{"formula": "Rh₂NbGa", "sg": "#139", "xc": "r2SCAN meta-GGA", "bulk elastic modulus [GPa]": 231}
{"formula": "RbK₂Al₃F₁₂", "sg": "#166", "xc": "r2SCAN meta-GGA", "ΔH_f [eV per atom]": -3.62}
{"formula": "CaCu2S2", "sg": "Pnma", "xc": "HSE06 hybrid DFT", "calculated direct band gap [eV]": 1.96, "calculated E_g (with SOC) [eV]": 1.95}
{"formula": "Y₃Ir₂Pd", "sg": "#65", "xc": "r2SCAN meta-GGA", "Fermi-level DOS projected onto Y 4d orbitals (per eV per Y atom)": 0.33, "Fermi-level DOS projected onto Ir 5d orbitals (per eV per Ir atom)": 0.29, "Fermi-level DOS projected onto Pd 4d orbitals (per eV per Pd atom)": 0.17}
{"formula": "CsLiSnO3", "sg": "P21/m", "xc": "r2SCAN + SOC", "valence-band spin splitting Δ_v [meV]": 0.00, "valence-band spin-splitting coefficient α [eV Å]": 0.00, "CB spin splitting [meV]": 0.00, "spin-splitting coefficient α for conduction electrons [eV Å]": 0.00}
{"formula": "Na₇H₅O", "sg": "#63", "xc": "r2SCAN meta-GGA", "O 2p orbital occupancy per atom": 5.4, "O 2p-band center vs. VBM (occupied states) [eV]": -0.73, "H 1s orbital occupancy per atom": 1.6, "H 1s-band center vs. VBM (occupied states) [eV]": -2.14}
{"formula": "Sc₃HfZn₂", "sg": "#123", "xc": "r2SCAN meta-GGA", "abs(C_Q) for Zn [MHz]": 2.74, "maximum zinc nuclear quadrupole resonance (NQR) frequency [MHz]": 0.823}
{"formula": "Y₃Pt₃Al₈", "sg": "#12", "xc": "r2SCAN meta-GGA", "elastic constant C46 [GPa]": -13.0}
{"formula": "C₂₆H₁₈I₂N₂Pd", "sg": "#2", "xc": "r2SCAN + SOC", "valence-band spin splitting Δ_v [meV]": 0.00, "valence-band spin-splitting coefficient α [eV Å]": 0.00, "CB spin splitting [meV]": 0.00, "spin-splitting coefficient α for conduction electrons [eV Å]": 0.00}
{"formula": "CaIrP", "sg": "#109", "xc": "r2SCAN meta-GGA", "ΔH_f [eV per atom]": -1.07}
{"formula": "BaAu", "sg": "#63", "xc": "r2SCAN meta-GGA", "CIELAB lightness L*": 69, "color coordinate a*": 9, "colour coordinate b*": 20, "colour coordinate C* (CIELAB)": 22}
{"formula": "Sr₃Al₄Si₂", "sg": "#12", "xc": "r2SCAN meta-GGA", "elastic constant C44 [GPa]": 43.0, "elastic constant C55 [GPa]": 44.0, "elastic constant C66 [GPa]": 39.3, "elastic constant C15 [GPa]": -11.3, "elastic constant C25 [GPa]": -10.9, "elastic constant C35 [GPa]": -17.4}
{"formula": "hodgkinsonite (Zn₂MnSiO₄(OH)₂)", "xc": "r2SCAN+U", "volume per atom [A^3/atom]": 10.6, "experimental value": "volume = 10.60 Å³/atom (diffraction)"}
{"formula": "Mg₃Pd₂AuGa₃", "sg": "#189", "xc": "r2SCAN meta-GGA", "absorption cross section per unit volume of a small sphere in water from 400 to 700 nm [μm²/μm³]": 19, "absorption cross section per unit volume of a small sphere in water from 700 to 1350 nm [μm²/μm³]": 2.9}
{"formula": "La₂RhSe", "sg": "#166", "xc": "r2SCAN+rVV10", "optical reflectivity R at 450 nm [%]": 41, "optical reflectivity R at 550 nm [%]": 39, "optical reflectivity R at 633 nm [%]": 33, "optical reflectivity R at 650 nm [%]": 32}
{"formula": "PdAl₄Si", "sg": "#141", "xc": "r2SCAN meta-GGA", "CIELAB lightness L*": 83, "color coordinate a*": -2, "colour coordinate b*": -4, "colour coordinate C* (CIELAB)": 4}
{"formula": "Co3Sb5As", "sg": "P2/m", "case": "121Sb Mössbauer spectrum", "xc": "r2SCAN meta-GGA", "average isomer shift relative to InSb [mm/s]": -0.39}
{"formula": "KMnHP₃O₁₀", "sg": "#2", "xc": "r2SCAN+U shifted to the HSE06 gap", "long-wavelength index of refraction": 1.62, "optical dielectric constant": 2.62, "RI at 589 nm": 1.65, "Δn (long-wavelength limit)": 0.110, "birefringence at 589 nm": 0.143, "Abbe number (ν_d)": 20}
{"formula": "Tl2HgPdF6", "sg": "Fm-3m", "xc": "r2SCAN meta-GGA", "ΔH_f [eV per atom]": -1.68}
{"formula": "ZrTiInAl", "sg": "#99", "xc": "r2SCAN meta-GGA", "DOS at the Fermi level [per eV per atom]": 0.72}
{"formula": "Y₂H₂BrCl₃", "sg": "#156", "xc": "HSE06 hybrid DFT", "calculated energy band gap [eV]": 5.12}
{"formula": "Na2NiRh2S6", "sg": "C2/m", "xc": "r2SCAN meta-GGA", "b-axis hole effective mass [m0]": 1.8, "hole effective mass m_h* at 2° from [100] [m0]": 1.9, "hole effective mass m_h* at 2° from the (001) normal [m0]": 3.8}
{"formula": "LiCrP₂Se₆", "sg": "#5", "xc": "r2SCAN+rVV10", "volume per atom [A^3/atom]": 22.7}
{"formula": "LaNiZr₂N₄", "sg": "#63", "xc": "r2SCAN meta-GGA", "plasma frequency [eV]": 2.03, "RMS Fermi velocity [×10⁵ m/s]": 2.82, "resistivity–mean free path product (ρλ) [×10⁻¹⁶ Ω m²]": 36.5, "smallest principal plasma frequency [eV]": 1.20, "maximum Drude plasma frequency [eV]": 2.35, "resistivity–mean free path product along the best axis [×10⁻¹⁶ Ω m²]": 27.2}
{"formula": "Cs₃Ca₂PaTe₆", "sg": "#12", "xc": "r2SCAN+rVV10", "average partial charge on cesium by Bader partitioning [e]": 0.76, "average partial charge on calcium by Bader partitioning [e]": 1.48, "average partial charge on protactinium by Bader partitioning [e]": 1.97, "average partial charge on tellurium by Bader partitioning [e]": -1.20}
{"formula": "Fe₁₇O₁₈", "sg": "#2", "xc": "r2SCAN+U", "elastic constant C44 [GPa]": 66.2, "elastic constant C55 [GPa]": 64.6, "elastic constant C66 [GPa]": 61.4, "elastic constant C14 [GPa]": 1.4, "elastic constant C15 [GPa]": -8.9, "elastic constant C16 [GPa]": -10.7}
{"formula": "NaVSe₂", "sg": "#166", "xc": "r2SCAN meta-GGA", "absorptive part of the interband relative permittivity at 0.5 eV": 6.4, "absorptive part of the interband relative permittivity at 0.75 eV": 3.7, "absorptive part of the interband relative permittivity at 1 eV": 3.8, "absorptive part of the interband relative permittivity at 1.25 eV": 3.5, "absorptive part of the interband relative permittivity at 1.5 eV": 1.3, "absorptive part of the interband relative permittivity at 2 eV": 4.0}
{"formula": "Bi₂CdCoO₆", "sg": "#1", "xc": "r2SCAN+U", "electron effective mass m_n* (density of states) [m0]": 0.86, "effective density of states for electrons at room temperature [cm⁻³]": 2e+19, "CB1–CB2 separation within the CBM spin channel [eV]": 0.39, "hole eff. mass [m0]": 3.8, "m_dh* [m0]": 5.1, "effective valence band density of states (300 K) [cm⁻³]": 2.9e+20}
{"formula": "ordered Fe₇Ga₀.₅Al₀.₅", "sg": "#65", "xc": "r2SCAN meta-GGA", "volume per atom [A^3/atom]": 11.9}
{"formula": "C₅H₅BrClN", "sg": "#29", "xc": "r2SCAN+rVV10", "electron effective mass along [001] [m0]": 3.3, "electron effective mass along the b axis [m0]": 6.8, "electron effective mass along the a axis [m0]": 14}
{"formula": "W3Mn3C", "sg": "Fd-3m", "xc": "r2SCAN meta-GGA", "ΔH_f [eV per atom]": 0.01}
{"formula": "La₅Zn₄Ga", "sg": "#123", "xc": "r2SCAN meta-GGA", "bulk elastic modulus [GPa]": 50}